Computed values

| compound | space group | case | functional | result | expt. |
|---|---|---|---|---|---|
| BaPb2Te3 | P-3m1 | - | HSE06 | computed minimum direct band gap 1.636 eV; directionally averaged hole effective mass (harmonic mean) 0.392 m_e | - |
| In2Al4AsPSb4 | Cm | - | r²SCAN0 | computed minimum direct band gap 1.161 eV | - |
| C5FeO5 | C2/c | +2% biaxial strain in the (001) plane, other dimensions held | HISS | computed minimum direct band gap 5.496 eV | - |
| BaInGaO4 | Imma | - | evGW0@r²SCAN | computed minimum direct band gap 3.404 eV | - |
| KAlTe2 | P42/m | - | PBEsol+D3 | computed minimum direct band gap 2.288 eV | - |
| Cs2LiNF6 | Fm-3m | - | GW (G₀W₀@PBEsol) | computed minimum direct band gap 5.313 eV | - |
| RbBaHgBi | F-43m | - | WC | computed minimum direct band gap 0.958 eV | - |
| CdZnPbSe4 | I-4 | on the lattice of CdZnSnSe4 | PBE0 | computed minimum direct band gap 1.699 eV | - |
| Sr2Pb3O8 | C2/m | - | GW (G₀W₀@PBEsol) | computed minimum direct band gap 2.532 eV | - |
| CsInZnSe2 | Cmme | - | GW (G₀W₀@r²SCAN) | computed minimum direct band gap 0.549 eV | - |
| In2O3 | Cmc21 | -1.5% biaxial strain in the (001) plane | r²SCAN+rVV10 | computed minimum direct band gap 1.693 eV | unstrained In2O3 (bixbyite, Ia-3): band gap = 2.93 eV |
| AgAlS2 | Ama2 | - | MS-PBEl | computed minimum direct band gap 0.651 eV | AgAlS2 (I-42d): band gap = 3.13 eV (single crystal, room-temperature gap) |